Calculated properties

Crystal	Space group	Functional	Result	lab value
rhombohedral InSbSe₃	R3m, #160	HSE06	calculated lowest direct band-gap energy E_dir 0.719 eV	InSbSe3 (Pnma): band gap 0.92 eV (optical measurement)
rhombohedral Sc₅Al₂N₇	R3̄m, #166	PET-OMat-S (machine-learned potential)	elastic constant C44 141.1 GPa; Voigt-Reuss-Hill Poisson ratio ν_VRH 0.209; speed of sound (longitudinal, polycrystalline) 9.741 km/s; transverse elastic wave velocity in the polycrystal 5.910 km/s; Debye temperature from elastic constants 883.8 K	-